Q: What does DFT (r2SCAN) give for Ni3SnN in Pm-3m, no. 221 (+1.5% biaxial strain in the (111) plane)?
A: The lattice constant a is 3.881 Å, the density is 8.780 g/cm³, the mean distance to the nearest neighbour is 2.095 Å, the shortest distance from N to its first shell of neighbours is 1.940 Å, the longest distance from N to its first shell of neighbours is 1.940 Å and the strain normal to the (111) plane is -1.984 %.

Q: What does DFT (r2SCAN) give for Rb2TeO4 in I4/mmm, no. 139?
A: The lattice constant a is 4.003 Å, the lattice constant c is 14.07 Å, the density is 5.339 g/cm³ and the mean distance to the nearest neighbour is 2.183 Å.

Q: What does DFT (r2SCAN) give for Ga3AlAsSb3 in Pmm2, no. 25?
A: The lattice constant a is 4.258 Å, the lattice constant b is 8.525 Å, the lattice constant c is 6.017 Å, the density is 5.142 g/cm³ and the mean distance to the nearest neighbour is 2.563 Å.

Task: estimate the DFT (r2SCAN) result for Ca2PdAuP2 in Amm2, no. 38.
Answer: lattice constant a 8.202 Å, lattice constant b 4.154 Å, lattice constant c 7.176 Å, density 6.052 g/cm³, mean distance to the nearest neighbour 2.626 Å and mean distance from Pd to its 3 nearest neighbours 2.395 Å

Task: estimate the DFT (r2SCAN) result for CuBC4N4 in P-43m, no. 215 (+2.4% biaxial strain in the (111) plane).
Answer: lattice constant a 5.410 Å, density 1.875 g/cm³, mean distance to the nearest neighbour 1.276 Å, shortest distance from B to its first shell of neighbours 1.587 Å, longest distance from B to its first shell of neighbours 1.591 Å and strain normal to the (111) plane -3.540 %
As measured, unstrained CuBC4N4 (P-43m) has a density of 1.849 g/cm³ (from X-ray cell). As measured, unstrained CuBC4N4 (P-43m) has a = 5.431 Å (X-ray diffraction).

Task: estimate the DFT (r2SCAN) result for PtAu3 in C2/m, no. 12.
Answer: lattice constant a 9.505 Å, lattice constant b 2.940 Å, lattice constant c 4.927 Å, density 19.31 g/cm³, mean distance to the nearest neighbour 2.845 Å and β of the conventional cell 100.8 °

Task: estimate the DFT (r2SCAN) result for PbCd2SeTe2 in Cm, no. 8.
Answer: lattice constant a 15.44 Å, lattice constant b 4.539 Å, lattice constant c 6.641 Å, density 5.830 g/cm³, mean distance to the nearest neighbour 2.783 Å and β of the conventional cell 110.3 °

Q: What does DFT (PBEsol) give for Hf2N2S in Immm (-3.6% uniaxial strain along [010])?
A: The lattice constant a is 3.528 Å, the lattice constant b is 3.975 Å, the lattice constant c is 11.52 Å, the density is 8.575 g/cm³, the mean distance to the nearest neighbour is 2.197 Å and the shortest distance from Hf to its first shell of neighbours is 2.084 Å.

Task: estimate the DFT (r2SCAN) result for BeHg2ZnTe4 in R3m, no. 160 (-1.2% biaxial strain in the (10-10) plane).
Answer: lattice constant a 4.419 Å, lattice constant c 43.15 Å, density 6.813 g/cm³, mean distance to the nearest neighbour 2.623 Å, shortest distance from Te to its first shell of neighbours 2.423 Å and longest distance from Te to its first shell of neighbours 2.788 Å

Task: estimate the DFT (r2SCAN) result for ZnMoN2 in P6_3mc, no. 186.
Answer: lattice constant a 2.915 Å, lattice constant c 11.41 Å, density 7.489 g/cm³, mean distance to the nearest neighbour 1.986 Å, shortest distance from Zn to its first shell of neighbours 1.877 Å and longest distance from Zn to its first shell of neighbours 2.117 Å

Task: estimate the DFT (r2SCAN) result for CsRbSn2O3 in R-3m, no. 166 (at 6 GPa).
Answer: lattice constant a 5.918 Å, lattice constant c 14.73 Å, density 5.619 g/cm³, mean distance to the nearest neighbour 2.297 Å, shortest distance from Cs to its first shell of neighbours 2.991 Å and longest distance from Cs to its first shell of neighbours 2.991 Å

Task: estimate the r2SCAN+D3(BJ) result for Sb2SeTe2 in C2/m, no. 12.
Answer: lattice constant a 7.270 Å, lattice constant b 4.194 Å, lattice constant c 10.43 Å, density 6.202 g/cm³, mean distance to the nearest neighbour 2.981 Å and mean distance from Sb to its 6 nearest neighbours 2.991 Å

Q: What does DFT (r2SCAN) give for Pt3Zn5 in Cmmm, no. 65?
A: The lattice constant a is 7.339 Å, the lattice constant b is 7.664 Å, the lattice constant c is 4.022 Å, the density is 13.39 g/cm³ and the mean distance to the nearest neighbour is 2.607 Å.

Q: What does DFT (r2SCAN) give for Ge2SiC in P-4m2, no. 115 (at 3 GPa)?
A: The lattice constant a is 3.539 Å, the lattice constant c is 5.110 Å, the density is 4.810 g/cm³, the mean distance to the nearest neighbour is 2.131 Å, the shortest distance from Si to its first shell of neighbours is 2.304 Å and the longest distance from Si to its first shell of neighbours is 2.304 Å.

Q: What does hybrid DFT (HSE06) give for HfSn2PtS8 in C2/m (-3% biaxial strain in the (100) plane)?
A: The lattice constant a is 12.57 Å, the lattice constant b is 7.164 Å, the lattice constant c is 6.911 Å, the density is 5.478 g/cm³, the mean distance to the nearest neighbour is 2.455 Å and the shortest distance from Sn to its first shell of neighbours is 2.523 Å.

Task: estimate the DFT (r2SCAN) result for Y2AlSi2 in Immm, no. 71.
Answer: lattice constant a 4.077 Å, lattice constant b 5.710 Å, lattice constant c 8.750 Å, density 4.255 g/cm³, mean distance to the nearest neighbour 2.686 Å and shortest distance from Si to its first shell of neighbours 2.403 Å
Experimentally, it has a = 4.05, b = 5.748, c = 8.663 Å (diffraction, on the paper's own axes).

Q: What does DFT (r2SCAN) give for CaO in P6_3/mmc, no. 194 (+0.75% biaxial strain in the (0001) plane)?
A: The lattice constant a is 3.332 Å, the lattice constant c is 5.795 Å, the density is 3.342 g/cm³, the mean distance to the nearest neighbour is 2.408 Å, the shortest distance from Ca to its first shell of neighbours is 2.408 Å and the longest distance from Ca to its first shell of neighbours is 2.408 Å.
Experiment gives unstrained CaO (phase not stated) a density of 3.35 g/cm³ (cubic).

Task: estimate the DFT (r2SCAN) result for CaMgIn in P4/nmm, no. 129 (at 1 GPa).
Answer: lattice constant a 4.446 Å, lattice constant c 8.241 Å, density 3.653 g/cm³, mean distance to the nearest neighbour 3.089 Å, shortest distance from Ca to its first shell of neighbours 3.257 Å and longest distance from Ca to its first shell of neighbours 4.014 Å

Task: estimate the DFT (r2SCAN) result for AlSn3Cu2 in Fmm2, no. 42.
Answer: lattice constant a 5.361 Å, lattice constant b 9.251 Å, lattice constant c 9.235 Å, density 7.399 g/cm³, mean distance to the nearest neighbour 2.743 Å and shortest distance from Sn to its first shell of neighbours 2.756 Å

Q: What does r2SCAN+D3(BJ) give for 1T-TiS2 in P-3m1, no. 164 (+1% uniaxial strain along [11-20])?
A: The lattice constant a is 3.407 Å, the lattice constant c is 5.687 Å, the density is 3.234 g/cm³, the mean distance to the nearest neighbour is 2.412 Å, the shortest distance from Ti to its first shell of neighbours is 2.412 Å and the longest distance from Ti to its first shell of neighbours is 2.422 Å.
Experiment gives unstrained TiS2 (P-3m1) a = 3.407, c = 5.697 Å (X-ray powder diffraction) and a density of 3.22 g/cm³ (293 K).

Q: What does r2SCAN+D3(BJ) give for 4H-SnS2 in P63mc (at 4 GPa)?
A: The lattice constant a is 3.609 Å, the lattice constant c is 11.12 Å, the density is 4.839 g/cm³, the mean distance to the nearest neighbour is 2.544 Å, the shortest distance from S to its first shell of neighbours is 2.543 Å and the longest distance from S to its first shell of neighbours is 2.546 Å.
Experiment gives SnS2 (berndtite, P-3m1) at ambient pressure a density of 4.5 g/cm³ (synthetic). Experiment gives SnS2 (berndtite-4H, P63mc) at ambient pressure a = 3.65, c = 11.8 Å.

Q: What does DFT (r2SCAN) give for Si4C3Ge in P-43m?
A: The lattice constant a is 4.660 Å, the density is 3.627 g/cm³, the mean distance to the nearest neighbour is 1.994 Å, the shortest distance from Ge to its first shell of neighbours is 2.195 Å and the longest distance from Ge to its first shell of neighbours is 2.195 Å.

Task: estimate the DFT (PBEsol) result for BaCd2Ge2 in Fmmm, no. 69.
Answer: lattice constant a 6.610 Å, lattice constant b 6.631 Å, lattice constant c 11.07 Å, density 6.944 g/cm³, mean distance to the nearest neighbour 2.832 Å and mean distance from Cd to its 4 nearest neighbours 2.782 Å

Q: What does DFT (r2SCAN) give for AgSnSb in F-43m, no. 216?
A: The lattice constant a is 6.809 Å, the density is 7.329 g/cm³, the mean distance to the nearest neighbour is 2.948 Å, the shortest distance from Sb to its first shell of neighbours is 2.948 Å and the longest distance from Sb to its first shell of neighbours is 2.948 Å.

Task: estimate the DFT (PBEsol) result for CaYCu2Ge2 in P-3m1, no. 164.
Answer: lattice constant a 4.202 Å, lattice constant c 7.449 Å, density 5.850 g/cm³ and mean distance to the nearest neighbour 2.636 Å

Task: estimate the r2SCAN+D3(BJ) result for Si3GeTe4I4 in P1, no. 1.
Answer: lattice constant a 7.799 Å, lattice constant b 7.868 Å, lattice constant c 8.042 Å, density 4.529 g/cm³, mean distance to the nearest neighbour 2.450 Å and shortest distance from I to its first shell of neighbours 2.434 Å

Q: What does r2SCAN+rVV10 give for SnZnS2 in R3m (+1.5% biaxial strain in the (0001) plane)?
A: The lattice constant a is 3.863 Å, the lattice constant c is 22.99 Å, the density is 4.162 g/cm³, the mean distance to the nearest neighbour is 2.436 Å, the shortest distance from S to its first shell of neighbours is 2.263 Å and the longest distance from S to its first shell of neighbours is 2.609 Å.

Q: What does DFT (r2SCAN) give for InGaTe in P3m1, no. 156?
A: The lattice constant a is 4.228 Å, the lattice constant c is 5.325 Å, the density is 6.288 g/cm³, the mean distance to the nearest neighbour is 2.942 Å, the shortest distance from In to its first shell of neighbours is 2.999 Å and the longest distance from In to its first shell of neighbours is 3.151 Å.

Q: What does hybrid DFT (HSE06) give for barium monoferrite (BaFe2S4) in I4/m?
A: The lattice constant a is 7.809 Å, the lattice constant c is 5.543 Å, the density is 3.706 g/cm³ and the mean distance to the nearest neighbour is 2.394 Å.
Experiment gives it a = 7.678, c = 5.292 Å (β).

Task: estimate the DFT (r2SCAN) result for SnGeSiN4 in Imma.
Answer: lattice constant a 5.894 Å, lattice constant b 5.922 Å, lattice constant c 8.330 Å, density 6.292 g/cm³ and mean distance to the nearest neighbour 1.883 Å

Task: estimate the DFT (r2SCAN) result for Cu2Sn in P4/nmm.
Answer: lattice constant a 3.894 Å, lattice constant c 6.203 Å, density 8.678 g/cm³ and mean distance to the nearest neighbour 2.573 Å

Task: estimate the DFT (r2SCAN) result for Fe3Ge in Pm-3m.
Answer: lattice constant a 3.666 Å, density 8.095 g/cm³, mean distance to the nearest neighbour 2.592 Å, shortest distance from Fe to its first shell of neighbours 2.592 Å and longest distance from Fe to its first shell of neighbours 2.592 Å
In the lab, Fe3Ge (Pm-3m) shows a = 3.66 Å (cubic L1_2 (ε1)).